DFT results

monoclinic LiHSe (Cc, no. 9) (+1.6% uniaxial strain along [001], other dimensions held) was studied in PBEsol, where its energy relative to the unstrained structure equals 0.453 meV per atom and its uniaxial tensile stress (negative in compression) equals 0.514 GPa. half-Heusler HfIrAs was studied in r2SCAN (remark: without LO-TO splitting), where its maximum zone-center phonon frequency (no LO-TO splitting) equals 180 cm-1. cubic VFeSb was studied in PBEsol0, where its calculated bandgap equals 2.1 eV. Co3NiCu8 (P-3m1) was studied in PBEsol+DMFT, where its largest persistent d-electron local moment in the paramagnet equals 1.039 μB, its largest instantaneous d-shell magnetic moment equals 1.659 μB and its quasiparticle mass renormalization equals 2.826. Within r2SCAN-L, hexagonal PbZnSSe (P6_3mc, no. 186) is found to have a calculated minimum direct band gap of 1.626 eV. Within rVV10, HfRuI6 (P-31m) (+1.5% biaxial strain in the (0001) plane, other dimensions held) is found to have an energy relative to the unstrained structure of 1.658 meV per atom and a mean in-plane stress (negative in compression) of 0.468 GPa. rhombohedral V2C (R-3m, no. 166) was studied in r2SCAN+rVV10, where its cell volume per atom equals 11 Å3/atom. Measurements on V2C (Pbcn) find a volume of 10.99 Å³/atom (diffraction). Within SevenNet-l3i5 (machine-learned potential), rhombohedral CaNi4O8 (R-3m, no. 166) (+0.5% biaxial strain in the (0001) plane) is found to have an energy relative to the unstrained structure of 0.393 meV per atom and a mean in-plane stress (negative in compression) of 1.047 GPa.